DFT results

Formula & Space group & System & measured & Functional & Remark & Result \\
\hline
hexagonal NbMoSe$_2$Te$_2$ & P$\bar{6}$m2 & - & - & PBE+D3(BJ) & - & atomic volume 22.4 Å³ per atom \\
monoclinic Al$_8$O$_8$TeSe$_3$ & C2/m & - & - & DFT (PBE) & doubtful & average DOS within approximately ±0.4 eV of the Fermi level 0.056 states/eV per atom \\
tetragonal WNi & P4/mmm & - & - & PET-OMat-S (machine-learned potential) & - & bulk modulus B$_0$ 242 GPa \\
Sr2GaTaO6 & I4/m & - & - & HSE06@PBE & - & calculated band-gap energy 6.02 eV \\
hexagonal FeAs & P6$_3$/mmc & - & FeAs (Pnma): volume = 13.82 Å³/atom (diffraction) & PET-OMat-S (machine-learned potential) & - & atomic volume 14.2 Å³ per atom \\
BiSi2NbO8 & I-4m2 & +0.75% uniaxial strain along [001] & - & PET-OMat-S (machine-learned potential) & - & E$_{strained}$ − E$_{unstrained}$ 0.701 meV per atom; σ (uniaxial, tension positive) 2.488 GPa \\
cubic Cd$_4$SeS$_3$ & P$\bar{4}$3m & - & CdSe0.25S0.75 (alloy, P63mc): refractive index = 2.32 (film, transmission) & DFT (PBEsol) & doubtful & ε$_∞$ (isotropic average) 6.957; static refractive index n(0) averaged over directions 2.638 \\
monoclinic BiSbSeTe$_2$ & Cm & - & - & PBE+D3(BJ) & - & atomic volume 30.5 Å³ per atom \\